Computed values

We ran DFT-r2SCAN on BeZnGe2As4 in Pc and found that its ρ is 5.09 g/cc, its energy relative to competing phases is 19 meV/atom and its cohesive energy per atom is 3.27 eV atom⁻¹.
When TlSi3As3 in P63/m, hexagonal is calculated with r2SCAN+rVV10, the ρ is 4.81 g/cc, the energy relative to competing phases is 72 meV/atom and the cohesive energy per atom is 3.74 eV atom⁻¹.
When PdSb2(PO4)2(P2O7)2 in R-3 is calculated with r2SCAN+rVV10, the magnetic moment per atom is 0.00 Bohr magnetons per atom.
When Ba2Ti5O7N2 in Fmm2, orthorhombic is calculated with DFT-r2SCAN, the ρ is 5.58 g/cc, the energy relative to competing phases is 32 meV/atom, the cohesive energy per atom is 6.50 eV atom⁻¹ and the density of states at the Fermi level is 0.25 per eV per atom.
When the (11-21) ZrCu2Zn3 surface in P6/mmm, hexagonal is calculated with DFT-r2SCAN, the work function is 4.42 eV.
When Lu3BiS6 in C2/m, monoclinic is calculated with r2SCAN+rVV10, the bulk modulus K is 37 GPa.
We ran DFT-r2SCAN on CaLaAlSiO6 in F-43m, cubic and found that its ρ is 5.44 g/cc, its energy relative to competing phases is 93 meV/atom and its cohesive energy per atom is 6.50 eV atom⁻¹.
When a neutral O vacancy in Cs4BeGa3Ti3O12(AsO4) in P1 is calculated with DFT-r2SCAN, the total magnetic moment difference (cell with one vacancy minus perfect cell) is 0.00 Bohr magnetons.
We ran DFT-HSE06 on ThHfO4 in P2/c, monoclinic and found that its computed minimum direct band gap is 6.47 eV and its computed E_g (with SOC) is 6.30 eV.
When CsMgBi in P4/nmm, tetragonal (elements: metals) is calculated with r2SCAN+rVV10, the lowest antisite pair formation energy is 3.99 eV.
We ran DFT-HSE06 on 1T-germanium disulphide and found that its computed minimum direct band gap is 2.03 eV and its computed E_g (with SOC) is 1.44 eV. As measured, GeS2 (amorphous) has an optical gap of 3.07 eV (298 K, Tauc gap).
We ran DFT-r2SCAN on Ba4Ni21Ga11 in Pmm2, orthorhombic and found that its modulus of rigidity (G) is 41 GPa and its modulus of elasticity in tension is 103 GPa.
When Bi4O9 in R-3m is calculated with DFT-HSE06, the computed band gap is 1.90 eV.
When zinc diphosphide in P21/c, monoclinic is calculated with DFT-r2SCAN, the modulus of rigidity (G) is 48 GPa and the modulus of elasticity in tension is 120 GPa. Experiment gives ZnP2 (P43212) a shear modulus of 39.3 GPa (by ultrasound, on a single crystal).
We ran DFT-r2SCAN on TiMnAl2 in P4/mmm, tetragonal and found that its bulk modulus K is 100 GPa.
When the (0001) Bi5Te4Se2Cl2 surface in R-3m, rhombohedral is calculated with r2SCAN+rVV10, the E_surf is 0.11 J m-2.
When the (11-20) LuMo(PO4)3 surface in R3c, rhombohedral is calculated with DFT-r2SCAN, the valence band maximum below the vacuum level is 8.44 eV.
When hafnium zirconate in P21/c, monoclinic is calculated with DFT-r2SCAN, the bulk modulus K is 215 GPa.
We ran DFT-r2SCAN on RhPt5Ge2 in Cm and found that its V/N is 15.1 A^3/atom.
When the (001) surface of CaTi4O8 in P-1 is calculated with r2SCAN+U+rVV10, the valence band maximum below the vacuum level is 1.88 eV.
When the (0 1 0) Zn7Mo16TcO56 surface in P1, triclinic is calculated with DFT-r2SCAN (remark: may be polar), the E_surf is 0.18 J m-2.
When Pd2PtCu4 in R-3m, rhombohedral is calculated with DFT-r2SCAN, the density of states at the Fermi level is 0.448 per eV per atom.
When Ca2InThTe4 in I4/mmm, tetragonal is calculated with r2SCAN+rVV10, the V/N is 32.6 A^3/atom.
We ran r2SCAN+rVV10 on the (0 1 0) Mg3CdSe4 surface in Pmn21, orthorhombic (against: water) (remark: about 0.4 eV less on a face of like energy) and found that its depth of the valence band maximum below the vacuum level in semilocal DFT is 6.57 eV and its electron affinity (semilocal DFT) is 3.73 eV.
We ran derived from HSE06, and from the study of doping limits (r2SCAN+rVV10, against HSE06's band edges) on HgZnTe2 in P-4m2, tetragonal and found that its width of the Fermi-level window between the doping limits is 1.37 eV.
When Sm2O3 in Ia-3 is calculated with DFT-r2SCAN, the ρ is 7.09 g/cc and the energy relative to competing phases is -486 meV/atom. Experiment gives it a density of 7310 kg/m³ (cubic).
We ran DFT-r2SCAN on TiAl5 in P4/nmm, tetragonal and found that its V/N is 15.8 A^3/atom.
We ran DFT-r2SCAN on Ba2Ca3Si2N6 in C2/c, monoclinic and found that its computed minimum direct band gap is 2.42 eV.
We ran r2SCAN+rVV10 on KLi2Sb in Fm-3m, cubic and found that its ρ is 3.15 g/cc, its energy relative to competing phases is 54 meV/atom and its cohesive energy per atom is 2.37 eV atom⁻¹.
When the (001) surface of HfAs2 in Pnma is calculated with DFT-r2SCAN, the E_surf is 1.11 J m-2.
We ran DFT-r2SCAN on Sr8CuNiFe2Ge4O24 in P4mm, tetragonal and found that its V/N is 11.0 A^3/atom.
We ran r2SCAN+rVV10 on YbSc2ZrS6 in C2/m, monoclinic (remark: the magnetic order is undecided) and found that its magnetic moment per atom is 0.01 Bohr magnetons per atom.